Within DFT (PBEsol), Y3Ni2PdAl3 [P-6] is found to have a density of states within about 0.4 eV of the Fermi level of 0.693 states/eV per atom and an energy of mixing from YNiAl and YPdAl in the P-62m structure of -6.731 meV/atom.
Within r2SCAN meta-GGA, a niobium dopant on a molybdenum site (Nb<sub>Mo</sub>) in MoSiC<sub>2</sub> [P-4m2, No. 115] (sublattice concentration 1/8) is found to have a density of states within about 0.4 eV of the Fermi level of 0.615 states/eV per atom.
Ca<sub>2</sub>In [Pnma, No. 62] was studied in DFT (PBEsol), where its density of states within about 0.4 eV of the Fermi level equals 0.785 states/eV per atom.
Within r²SCAN+rVV10, Heusler TiCo<sub>2</sub>Sn [Fm-3m, No. 225] is found to have a density of states within about 0.4 eV of the Fermi level of 0.216 states/eV per atom, a spin polarisation near the Fermi level of 89.01 % and a largest spin moment on one atom of 1.208 μB. When it is measured, the ordered moment is 1.03 μB (for Co, Moment per Co).